rev-vdW-DF2 run on Na in Im-3m finished: lattice parameter a = 4.171 Å; vs experimental value: a = 4.291 Å (bcc, 293 K)
PBE+D3 run on Nb2SnC MAX phase finished: lattice parameter a = 3.226 Å, lattice constant c = 13.782 Å; vs experimental value: a = 3.245, c = 13.77 Å (hexagonal H-phase (Cr2AlC type, MAX phase), ceramic, powder X-ray diffraction)